Simulation summary

[r²SCAN] MgOsO4 [Pnc2]: mean atomic volume = 10.6 Å^3/atom
[rVV10] hexagonal NiO2 [P6_3mc], -0.75% (0001) biaxial strain (remark: doubtful: it relaxed to a cell whose proportions differ from the given one's by over 8%; without LO-TO splitting): top zone-centre optical mode = 637 cm⁻¹
[HSE] tetragonal Zn5S2Se3 [I-4m2]: calculated E_gap = 2.72 eV [experimental value: ZnS0.4Se0.6 (alloy, F-43m): band gap 2.83 eV (film, optical transmittance)]
[BEEF-vdW] Li2LuBiTe4 [P2/m]: reciprocal of the direction-averaged inverse hole effective mass = 0.303 m₀
[GGA-PBEsol] TiTaMnIr [F-43m]: mean atomic volume = 14.4 Å^3/atom
[HSE] rhombohedral AgInSn [R-3m] (remark: doubtful: it includes the strain energy of another functional's geometry): heat of formation = 0.10 eV/atom
[PET-OMat-S (machine-learned potential)] monoclinic VPtGe [P2_1/m], ε_biax = +4.5% in the (100) plane, all other strains zero: lowest optical-branch frequency at the BZ center (negative for an imaginary mode) = 62.11 cm⁻¹
[AM05] orthorhombic TaNb2Pt3Al6 [Cmmm]: heat of formation = -0.62 eV/atom
[GGA-PBEsol] tetragonal SrAgO2 [P4/mmm]: θD^el = 387.7 K
[mBEEF] trigonal Ca2ZnF6 [P-3m1]: calculated E_gap = 6.40 eV
[r²SCAN] rhombohedral WRu [R3] (remark: doubtful): intrinsic resistivity at 300 K = 308.5 μΩ cm
[DFT-LDA] tetragonal K2CdGeS4 [I-4]: reciprocal of the direction-averaged inverse hole effective mass = 0.805 m₀, elastic modulus C11 = 71.95 GPa, elastic modulus C12 = 26.80 GPa, elastic modulus C13 = 23.53 GPa, elastic modulus C33 = 28.84 GPa
[r²SCAN] InAl5As3Sb3 [P3m1], -1% biaxial strain in the (11-20) plane: lowest optical-branch frequency at the BZ center (negative for an imaginary mode) = 34.28 cm⁻¹
[PET-OMAD-S (machine-learned potential)] cubic perovskite BaMoO3 [Pm-3m], under uniaxial strain of -2% in the [111] direction: mean atomic volume = 12.9 Å^3/atom
[GGA-PBEsol] La3Tl3S3Te2Se [Cm]: bulk modulus K = 35 GPa
[TPSS] tetragonal CoB [I4_1/amd]: D(E) averaged from about 0.2 eV below to about 0.2 eV above EF = 0.680 states/eV per atom, ΔE (vs. Cmcm phase) = 21.42 meV per atom
[HSE03] Nb2Ti2CN2 [Imm2], on the lattice of Nb2Mo2CN2: D(E) averaged from about 0.2 eV below to about 0.2 eV above EF = 0.378 states/eV per atom
[HSE] tetragonal TiAu2 [I4/mmm]: lowest optical-branch frequency at the BZ center (negative for an imaginary mode) = 116.1 cm⁻¹
[HSE] InSc3Ag2 [P4/mmm]: calculated E_gap = 0.00 eV
[HSE06+D3(BJ)] monoclinic ZrS3 [P2_1/m], under uniaxial strain of -1.5% in the [010] direction: calculated lowest direct bandgap = 1.884 eV, strain-induced change in total energy = 2.171 meV per atom, uniaxial tensile stress (negative in compression) = -2.402 GPa [experimental value: unstrained ZrS3 (ZrSe3 type, P21/m): smallest direct gap 2.57 eV (single crystal, E perpendicular to b, optical absorption)]
[DFT-LDA] orthorhombic Cu2SiS2Te [Imm2], pressurized to 12 GPa: calculated lowest direct bandgap = 0.972 eV
[SCAN] tetragonal Ba2SH2 [I4/mmm]: calculated E_gap = 2.76 eV
[GGA-PBEsol] AlB2-type TiB2 (remark: doubtful: two programs disagree under PBEsol): intrinsic resistivity at 300 K = 6.4 μΩ cm [experimental value: resistivity 6.6 μΩ cm (single crystal, 298 K, four-point ac impedance)]
[GGA-PBEsol] trigonal Sc2InGaO6 [P-3m1], uniaxial ε_[0001] = -3%, ε⊥ = 0: strain-induced change in total energy = 9.786 meV per atom, uniaxial tensile stress (negative in compression) = -8.502 GPa
[r²SCAN] tetragonal MnN [I4/mmm]: calculated E_gap = 0.00 eV
[PET-OMat-S (machine-learned potential)] In4BAs5 [R3m]: mean atomic volume = 26.5 Å^3/atom
[HLE17] cubic MgTiF6 [Fm-3m]: calculated E_gap = 4.57 eV
[rSCAN] LiYPtSi [F-43m]: electron effective mass m* = 0.44 m₀
[CAM-B3LYP] Cu4Hg2SiGeS8 [Pm], +1% uniaxial strain along [100], other dimensions held: calculated lowest direct bandgap = 4.249 eV
[r²SCAN] hexagonal CoSiN2 [P6_3/mmc]: mean atomic volume = 9.5 Å^3/atom
[r²SCAN] monoclinic BaSrSc2Se6 [Cm]: ε(0) = 15.1
[HSE] tetragonal FrRbK2OBr2 [I4mm]: mean atomic volume = 36.0 Å^3/atom